Computed values

crystal; space group; case; functional; remark; volume [Å³ per atom]; experiment
orthorhombic Ni4B3; -; -; DFT-r2SCAN; -; 8.2; volume = 8.36 Å³/atom (diffraction)
orthorhombic CH4N2Se; Pmc21, #26; -; rVV10; -; 11.8; -
orthorhombic CsMg2Zn2As3; Pmmm, #47; -; DFT-r2SCAN; -; 25.0; -
monoclinic Zr3Ni4Zn2; C2/m, #12; -; MACE-MPA-0 (machine-learned potential); -; 15.5; -
monoclinic VRe; P21/m, #11; -; PET-OMat-S (machine-learned potential); -; 14.2; -
rhombohedral Ta2CoNiSi2; R-3m, #166; -; DFT-HSE06; -; 15.1; -
trigonal Ge2SnS2Te; P3m1, #156; -; DFT-r2SCAN; -; 24.9; -
tetragonal Cr2B; -; -; DFT (LDA); -; 8.9; volume = 9.67 Å³/atom (diffraction)
NaCuSe; Cmme; -2% biaxial strain in the (001) plane; MACE-MPA-0 (machine-learned potential); doubtful: it relaxed to a cell whose proportions differ from the given one's by over 8%; 25.4; unstrained NaCuSe (P4/nmm): volume = 19.11 Å³/atom (diffraction)
tetragonal V8N; P42/mnm, #136; -; HISS; -; 12.0; -
orthorhombic C2Cl4N3P; Cmcm, #63; pressure: 1 GPa; r2SCAN+D3(BJ); -; 18.1; -
Na2ScRuO6; P4/mmm; P4/mmm order with 67% unlike pairs; DFT-r2SCAN; -; 12.2; -
ZrPt2S4Te2; C2/m; -; DFT-PBEsol; -; 22.6; -
CsAlAsH; P3m1; +0.8% biaxial strain in the (0001) plane; DFT-PBEsol; -; 24.3; -
cubic InBi; Fm-3m, #225; -; r2SCAN+rVV10; -; 30.2; InBi (P4/nmm): volume = 29.88 Å³/atom (diffraction)
hexagonal NbPtAl; P-62m, #189; -; DFT-r2SCAN; -; 16.1; -